At the vdW-DF-cx level, tetragonal titanium niobium nitride (TiNbN$_{2}$) (space group P4/mmm) (+1.6% biaxial strain in the (001) plane) (remark: doubtful) shows an energy relative to the unstrained cell of 10.98 meV/atom.
At the SevenNet-l3i5 (machine-learned potential) level, trigonal potassium thallium zinc arsenide (KTlZn$_{2}$As$_{2}$) (space group P$\bar{3}$m1) shows a volume of 26.2 Å³ per atom.
According to vdW-DF2, KO2Cl (space group Cmcm) has a volume of 18.7 Å³ per atom. In the lab, KO2Cl (Cmcm) shows a volume of 18.07 Å³/atom (293 K, diffraction).
According to HSE06+D3(BJ), monoclinic C$_{10}$H$_{8}$I$_{2}$N$_{2}$Pt (space group C2/c) (at 2 GPa) has a computed smallest direct gap of 2.401 eV.
According to MACE-MPA-0 (machine-learned potential), orthorhombic Mn-Co-Ni compound Mn$_{2}$CoNi$_{4}$ (space group Imm2) has a bulk modulus of 140 GPa.
At the r2SCAN+rVV10 level, C24H10F24N10Ir2 (space group P-1) shows a bulk modulus of 12 GPa.
At the r²SCAN level, monoclinic Mg-Y-Cu-Au compound Mg$_{3}$Y$_{2}$CuAu (space group C2) (C2 order) shows a volume of 23.2 Å³ per atom.
At the LDA level, orthorhombic In$_{2}$GaSbN$_{4}$ (space group Amm2) shows a density of states within about 0.2 eV of the Fermi level of 0.160 states/eV per atom.
At the GGA-PBEsol level, monoclinic thorium tin telluride (ThSnTe$_{3}$) (space group P2$_{1}$/m) shows a transverse speed of sound in a polycrystal of 1.791 km/s and an elastic Debye temperature of 185.3 K.
At the r²SCAN level, monoclinic cesium mercury selenide (Cs$_{2}$HgSe$_{2}$) (space group C2/m) (-1.2% biaxial strain in the (001) plane) (remark: doubtful) shows an electron effective mass of 0.41 electron masses.
At the EAM (force field) level, Ni4Au5 (space group I4/mmm) shows a bulk modulus of 145 GPa.
At the SevenNet-l3i5 (machine-learned potential) level, tetragonal strontium scandium antimonide (SrScSb) (space group I4/mmm) shows a lowest optical phonon at the zone centre (negative if imaginary) of 62.27 cm⁻¹.
At the GGA-PBEsol level, titanite-type CaGe$_{2}$O$_{5}$ (space group C2/c) shows an onset of strong absorption (10 per μm) of 4.362 eV, a reflectance at 589 nm of 11.84 %, a refractive index at 589 nm of 2.049, an extinction coefficient at 589 nm of 0.000, a refractive index at 193 nm of 2.331 and an extinction coefficient at 193 nm of 0.576.
At the GGA-PBEsol level, tetragonal potassium cadmium titanium oxide (K$_{2}$CdTiO$_{4}$) (space group I$\bar{4}$) shows an elastic constant C33 of 38.22 GPa, an elastic constant C44 of 23.42 GPa, a Poisson's ratio (Hill average) of 0.370, a longitudinal speed of sound in a polycrystal of 4.089 km/s, a transverse speed of sound in a polycrystal of 1.859 km/s and an elastic Debye temperature of 241.2 K.
According to r2SCAN+SOC, orthorhombic CsCN (space group Pmmn) has a volume of 31.4 Å³ per atom.
According to r²SCAN, A15 Mo$_{3}$Si (+3% biaxial strain in the (001) plane, other dimensions held) has an energy relative to the unstrained cell of 47.42 meV/atom and a mean in-plane stress, positive in tension of 16.43 GPa.
At the MACE-MPA-0 (machine-learned potential) level, B-Ta$_{2}$O$_{5}$ (+0.75% uniaxial strain along [100]) shows a volume of 12.4 Å³ per atom. In experiments on unstrained Ta2O5 (Pmmm), the volume is 12.73 Å³/atom (diffraction).
At the LDA level, monoclinic Cu$_{3}$Sn$_{4}$GeO$_{8}$ (space group Pm) (at 3 GPa) shows a computed band gap of 0.00 eV.
At the MACE-MPA-0 (machine-learned potential) level, SrCaPb2Se4 (space group Imma) shows a lowest optical phonon at the zone centre (negative if imaginary) of 34.89 cm⁻¹.
At the GGA-PBEsol level, orthorhombic barium hafnium zirconium fluoride (Ba$_{2}$HfZrF$_{12}$) (space group C222) (+1% biaxial strain in the (100) plane) (remark: doubtful) shows an electron effective mass of 8.08 electron masses.
At the r²SCAN level, rhombohedral H$_{4}$MnAs$_{3}$NS$_{6}$ (space group R3) (+1.5% biaxial strain in the (0001) plane) shows an electron effective mass of 1.05 electron masses.
At the LDA level, Ru9Ni (space group P-6m2) (-3.6% biaxial strain in the (0001) plane) (remark: doubtful: the k-mesh, or the interpolation on it, may be too coarse) shows a density of states within about 0.2 eV of the Fermi level of 0.878 states/eV per atom.
At the HSE level, wolframite-type InVO$_{4}$ (-1% biaxial strain in the (100) plane) shows a computed band gap of 3.09 eV.
According to LDA, cubic perovskite CsPbF$_{3}$ has a hole mass (harmonic mean over directions) of 0.273 m_e.